Calculated properties

indium monobismuthide (#129) (+1% [110] uniaxial strain) was studied in DFT-LDA (remark: doubtful: the k-mesh, or the interpolation on it, may be too coarse), where its density of states within about 0.2 eV of the Fermi level equals 0.271 states/eV per atom and its mean Fermi velocity equals 5.919 10⁵ m/s.
Within v2-sregTM, Ca1 In2 Ir2 (#139) (+2% [001] uniaxial strain) is found to have a density of states within about 0.2 eV of the Fermi level of 0.453 states/eV per atom.
Within HSE06 hybrid DFT, Li2 Na1 Rh3 S6 (#148) is found to have a calculated band gap of 2.11 eV.
Au1 Ga2 Ta1 (#123) was studied in AM05, where its density of states within about 0.2 eV of the Fermi level equals 0.365 states/eV per atom and its mean Fermi velocity equals 4.982 10⁵ m/s.
Within DFT-LDA, Ag1 Al1 Ge1 Se4 (#82) (remark: doubtful) is found to have an electron effective mass of 0.46 electron masses.
Ag2 La1 Y3 (#123) (uniaxial strain ∥ [110]: +3.6%, transverse dimensions constant) was studied in r2SCAN meta-GGA, where its mean distance to the nearest neighbour equals 3.208 Å, its shortest distance from Y to its first shell of neighbours equals 3.101 Å and its longest distance from Y to its first shell of neighbours equals 3.229 Å.
Within AM05, Li1 Pd2 Sc1 (#225) is found to have a volume of 15.4 Å³ per atom.
Within r2SCAN meta-GGA, Bi1 Ca2 I1 (#166) is found to have an elastic constant C13 of 14.69 GPa, an elastic constant C33 of 38.53 GPa, an elastic constant C44 of 13.14 GPa, a Poisson's ratio (Hill average) of 0.259, a longitudinal speed of sound in a polycrystal of 3.082 km/s and a transverse speed of sound in a polycrystal of 1.757 km/s.
Au3 Pd1 Sn6 (#156) (-2.4% (0001) biaxial strain) was studied in optB86b-vdW (remark: doubtful: the average over energy may be far from the value at the Fermi level itself, and can even change the other way), where its density of states within about 0.2 eV of the Fermi level equals 0.428 states/eV per atom.
zinc monosulfide (#156) (under an applied pressure of 6 GPa) was studied in r²SCAN0, where its calculated band gap equals 4.65 eV. As measured, ZnS (phase not stated) at ambient pressure has a band gap of 3.7 eV (0 K).
Co1 In1 La3 S7 (#173) (magnetic ordering: ferromagnetic) was studied in DFT (PBEsol), where its lattice constant a equals 9.922 Å, its lattice constant c equals 6.253 Å, its density equals 5.077 g/cm³ and its mean distance to the nearest neighbour equals 2.512 Å. Experimentally, Co1 In1 La3 S7 (P63) has a = 10.131, c = 6.276 Å (173 K, diffraction).
Within DFT (PBEsol), Cr1 Pd5 Te1 (#123) is found to have a density of states within about 0.4 eV of the Fermi level of 0.790 states/eV per atom and a largest spin moment on one atom of 3.212 μB.
Within WC, Co2 Sb2 Zr1 (#164) is found to have a calculated band gap of 0.00 eV.
Within MN15-L, vanadium(IV) oxide(R) (-0.75% [110] uniaxial strain) is found to have a magnetic moment of 0.33 μB per atom.
Ge3 Sn5 (#42) was studied in HSE06 hybrid DFT, where its calculated band gap equals 0.00 eV.
Within HSE06+D3, Br4 C4 S3 (#2) (under an applied pressure of 2 GPa) is found to have a longest distance from S to its first shell of neighbours of 1.722 Å and a change in volume of -16.29 %.
Within evGW0@r²SCAN, I1 Se2 (#12) is found to have a calculated band gap of 1.03 eV.
Within r²SCAN+rVV10, MnC18N5H16O4 (P-1) (+4.5% uniaxial strain along [001]) is found to have a largest spin moment on one atom of 3.356 μB.
Within DFT (PBEsol), La2Ti2O7 (P21) is found to have a calculated band gap of 2.86 eV. In the lab, it shows a band gap of 3.8 eV (monoclinic perovskite).
Al2 As1 In2 P5 (#119) was studied in PET-OMat-S (machine-learned potential), where its volume equals 23.3 Å³ per atom.
ReSSe (P3m1) was studied in HSE06+D3(BJ), where its calculated band gap equals 0.00 eV. Measurements on ReSSe (alloy, P-1) find an optical gap of 1.39 eV (exciton peak in optical absorption).
Within MACE-MPA-0 (machine-learned potential), Hg7Se5Te2 (R3m) is found to have a bulk modulus of 39 GPa.
Within PBEsol+DMFT, Co1 Pd2 Pt1 Se6 (#148) is found to have a largest lasting moment of a d shell in the paramagnet of 0.309 μB, a largest instantaneous moment of a d shell of 1.430 μB and a mass enhancement of the quasiparticles of 1.170.
Within HSE06 hybrid DFT, Co1 Si1 V1 (#166) is found to have a volume of 13.1 Å³ per atom. When Co1 Si1 V1 (Pnma) is measured, the volume is 12.23 Å³/atom (293 K, diffraction).